First-principles data

* tetragonal strontium hafnium indium carbide Sr3Hf3In2C2 (space group #115): PBEsol near-Fermi-level density of states (DOS, window half-width ≈ 0.2 eV) 0.344 states/eV per atom
* L12 Pd3V: PBE (remark: not the ground state) near-Fermi-level density of states (DOS, window half-width ≈ 0.2 eV) 1.221 states/eV per atom, mean Fermi velocity ⟨vF⟩ 2.218 10⁵ m/s, degree of spin polarisation around EF 87.67 %, VRH shear modulus G 83.24 GPa, isotropic Young's modulus in the Voigt–Reuss–Hill (VRH) scheme 216.3 GPa, single-crystal elastic constant C11 253.7 GPa; vs experimental value: Pd3V (I4/mmm): shear modulus 75.5 GPa (ultrasonic sound velocities at 10 MHz)
* tetragonal indium gold aluminum antimonide In2AuAlSb4 (space group #115): vdW-DF-cx near-Fermi-level density of states (DOS, window half-width ≈ 0.2 eV) 0.426 states/eV per atom
* cubic intermetallic HfZr2Al (space group #225): LDA near-Fermi-level density of states (DOS, window half-width ≈ 0.2 eV) 1.400 states/eV per atom, mean Fermi velocity ⟨vF⟩ 2.535 10⁵ m/s
* W2NiCuAl4 (space group P4/mmm): PBE near-Fermi-level density of states (DOS, window half-width ≈ 0.2 eV) 0.831 states/eV per atom
* AgCuAl2 (space group R3m): PBE near-Fermi-level density of states (DOS, window half-width ≈ 0.2 eV) 0.284 states/eV per atom, mean Fermi velocity ⟨vF⟩ 9.205 10⁵ m/s, direction-averaged ωp 7.461 eV, ωp (basal plane) 7.572 eV, Drude plasma frequency for light polarized along c 7.236 eV, (ρλ)_avg over directions 9.389 10⁻¹⁶ Ω m²
* rhombohedral intermetallic Ni4Zn (space group #166), under uniaxial strain of -2.4% in the [0001] direction, other dimensions fixed: PBE near-Fermi-level density of states (DOS, window half-width ≈ 0.2 eV) 1.383 states/eV per atom, degree of spin polarisation around EF -62.62 %, maximum spin magnetic moment on a single atom 0.610 Bohr magnetons, elastic strain energy 6.868 meV atom⁻¹, σ (uniaxial, tension positive) -8.534 GPa
* Nb (space group Fm-3m): PBEsol near-Fermi-level density of states (DOS, window half-width ≈ 0.2 eV) 1.535 states/eV per atom
* trigonal As3BIn2 (space group #156), in the Ga2BAs3 lattice: PBE+SOC near-Fermi-level density of states (DOS, window half-width ≈ 0.2 eV) 0.073 states/eV per atom
* Li4InGe (space group P-6m2): revTPSS near-Fermi-level density of states (DOS, window half-width ≈ 0.2 eV) 0.319 states/eV per atom
* trigonal ordered Sn1.5Si1.5C (space group #156), in the Ge3Si3C2 lattice: LDA near-Fermi-level density of states (DOS, window half-width ≈ 0.2 eV) 0.297 states/eV per atom
* Ru2Rh (space group Immm): PBEsol near-Fermi-level density of states (DOS, window half-width ≈ 0.2 eV) 1.114 states/eV per atom, mean Fermi velocity ⟨vF⟩ 4.722 10⁵ m/s
* trigonal ordered CdMnSe0.5Te1.5 (space group #156): r2SCAN near-Fermi-level density of states (DOS, window half-width ≈ 0.2 eV) 0.056 states/eV per atom, degree of spin polarisation around EF 92.28 %, maximum spin magnetic moment on a single atom 4.336 Bohr magnetons
* YRe2SiC (space group Cmcm), at 4 GPa: PBE near-Fermi-level density of states (DOS, window half-width ≈ 0.2 eV) 0.435 states/eV per atom
* trigonal intermetallic NiAgIn (space group #156), -1% [1-100] uniaxial strain: PBEsol near-Fermi-level density of states (DOS, window half-width ≈ 0.2 eV) 0.495 states/eV per atom, elastic strain energy 0.372 meV atom⁻¹, σ (uniaxial, tension positive) -0.607 GPa
* trigonal intermetallic CoAg2Al (space group #156), +1.5% [11-20] uniaxial strain: PW91 near-Fermi-level density of states (DOS, window half-width ≈ 0.2 eV) 0.622 states/eV per atom, mean Fermi velocity ⟨vF⟩ 4.045 10⁵ m/s, degree of spin polarisation around EF -35.68 %, maximum spin magnetic moment on a single atom 1.108 Bohr magnetons
* PbSrTa2O6 (space group P4/mmm): PBEsol (remark: doubtful) near-Fermi-level density of states (DOS, window half-width ≈ 0.2 eV) 0.365 states/eV per atom
* monoclinic vanadium platinum sulfide VPtS4 (space group #10): LDA near-Fermi-level density of states (DOS, window half-width ≈ 0.2 eV) 0.429 states/eV per atom, degree of spin polarisation around EF 72.15 %, maximum spin magnetic moment on a single atom 1.042 Bohr magnetons
* trigonal tantalum niobium nitride TaNb2N3 (space group #164): PBEsol near-Fermi-level density of states (DOS, window half-width ≈ 0.2 eV) 0.417 states/eV per atom
* trigonal ordered In0.5Al0.5SbN2 (space group #156): PBEsol near-Fermi-level density of states (DOS, window half-width ≈ 0.2 eV) 0.412 states/eV per atom
* hexagonal platinum vanadium silicide PtVSi (space group #194), (0001) plane strained biaxially by +1.5%, remaining dimensions unchanged: rSCAN near-Fermi-level density of states (DOS, window half-width ≈ 0.2 eV) 0.541 states/eV per atom, degree of spin polarisation around EF 39.03 %, maximum spin magnetic moment on a single atom 2.114 Bohr magnetons
* TaNbHfN3 (space group Amm2): SCAN near-Fermi-level density of states (DOS, window half-width ≈ 0.2 eV) 0.409 states/eV per atom
* tetragonal intermetallic BaAl4 (space group #139), under 4 GPa: r2SCAN near-Fermi-level density of states (DOS, window half-width ≈ 0.2 eV) 0.233 states/eV per atom
* NbS2Te2Zr, free-standing 2D crystal: r²SCAN+rVV10 near-Fermi-level density of states (DOS, window half-width ≈ 0.2 eV) 0.562 states/eV per atom
* SrHg2Si2 (space group I4/mmm): PBE+D3(BJ) near-Fermi-level density of states (DOS, window half-width ≈ 0.2 eV) 0.203 states/eV per atom
* tetragonal ferrous selenide (space group #129), under uniaxial strain of +3% in the [110] direction, other dimensions fixed: rev-vdW-DF2 (remark: doubtful) near-Fermi-level density of states (DOS, window half-width ≈ 0.2 eV) 0.724 states/eV per atom, mean Fermi velocity ⟨vF⟩ 2.452 10⁵ m/s, elastic strain energy 7.294 meV atom⁻¹, σ (uniaxial, tension positive) 4.224 GPa
* rhombohedral intermetallic Pt3Cu3Al2 (space group #166), in the Ag3Cu3Al2 lattice: LDA near-Fermi-level density of states (DOS, window half-width ≈ 0.2 eV) 0.379 states/eV per atom
* Sn5GeSi4 (space group R3m), +2% biaxial strain in the (11-20) plane, other dimensions held: PBE near-Fermi-level density of states (DOS, window half-width ≈ 0.2 eV) 0.176 states/eV per atom
* hexagonal BGaNSb (space group #187), under 1 GPa: PBE+D3(BJ) (remark: doubtful) near-Fermi-level density of states (DOS, window half-width ≈ 0.2 eV) 0.065 states/eV per atom
* trigonal lead silicide Pb3Si5 (space group #156): rev-vdW-DF2 near-Fermi-level density of states (DOS, window half-width ≈ 0.2 eV) 0.262 states/eV per atom
* cubic intermetallic CuAu (space group #221), in the CuZn lattice: PBE near-Fermi-level density of states (DOS, window half-width ≈ 0.2 eV) 0.253 states/eV per atom, mean Fermi velocity ⟨vF⟩ 13.76 10⁵ m/s
* orthorhombic intermetallic Fe5Ni (space group #65), +1% [100] uniaxial strain: PBE near-Fermi-level density of states (DOS, window half-width ≈ 0.2 eV) 1.039 states/eV per atom, degree of spin polarisation around EF 13.51 %, maximum spin magnetic moment on a single atom 2.353 Bohr magnetons